crystal  symmetry  functional  result  measured
bismuth magnesium niobium oxide Bi4MgNb2O12  No. 42  r2SCAN  electronic dielectric constant 5.33; lowest optical phonon frequency at Γ 20 cm-1; highest Γ-point phonon frequency including LO–TO splitting 808 cm-1  -
rocksalt lanthanum phosphide  -  r2SCAN  crystallographic density Dx 5.04 g/cm³; cohesive energy 5.48 eV/atom  density = 5.22 g/cm³, cohesive energy = 1050 kJ/mol (heats of formation)
NbO2F  Cc  r2SCAN, of the electrons alone  double refraction 0.403; n 2.142  -
BaP2O6 (barium metaphosphate)  No. 33  r2SCAN  formation energy -2.73 eV/atom  -
intermetallic CaHgBi  No. 216  PBEsol  formation energy -0.47 eV/atom  -
Ca6SnN2Se  P4/mmm  HSE06  calculated direct band gap 0.71 eV; crystallographic density Dx 3.43 g/cm³  -
ordered SnTe0.25Se0.75  No. 6  HSE06 with spin-orbit coupling  offset of the lowest direct bandgap above the fundamental bandgap (HSE06 hybrid functional with spin–orbit interaction) 0.31 eV; SOC-induced band gap narrowing (HSE06) 0.12 eV  -
cesium platinum germanide CsPt2Ge2  No. 139  r2SCAN+rVV10  crystallographic density Dx 9.08 g/cm³; decomposition energy (negative if stable) -32 meV atom⁻¹; cohesive energy 4.71 eV/atom; electronic density of states at the Fermi level N(EF) 0.36 per eV per atom  -
lithium gold sulfide LiAuS  No. 63  HSE06  calculated band-gap energy 2.49 eV  -
Ga4P3SCl  Pmn21  HSE06  calculated direct band gap 2.56 eV  -
GeNTi2  No. 194  PBEsol  crystallographic density Dx 6.07 g/cm³; electronic density of states at the Fermi level N(EF) 0.50 per eV per atom  -
Li3VO4 (lithium orthovanadate)  No. 215  r2SCAN  pressure coefficient of the highest zone-center phonon frequency 3.79 cm⁻¹ per GPa; mode Grüneisen parameter γi for the highest zone-centre optical mode 0.33; pressure-induced shift rate of the highest-frequency Raman peak 3.79 cm⁻¹ per GPa; lowest Grüneisen coefficient of Brillouin-zone-centre vibrations with frequencies exceeding 50 cm⁻¹ -0.20; B (hydrostatic compression) 72 GPa; maximum phonon frequency ω_max at the Gamma point (no NAC) 835 cm-1  Li3VO4 (Pmn21): highest zone-centre phonon = 884 cm⁻¹ (powder, infrared absorption)